How well do first-principles methods describe CsHg2Br5 (P21/m)?

### Volume
| source | value | notes |
|---|---|---|
| r2SCAN+rVV10 | 33.71 Å³/atom | calculated |
| DFT (r2SCAN) | 36.68 Å³/atom | calculated |
| DFT-PBE | 40.32 Å³/atom | calculated |
| expt. | 35.19 Å³/atom | diffraction |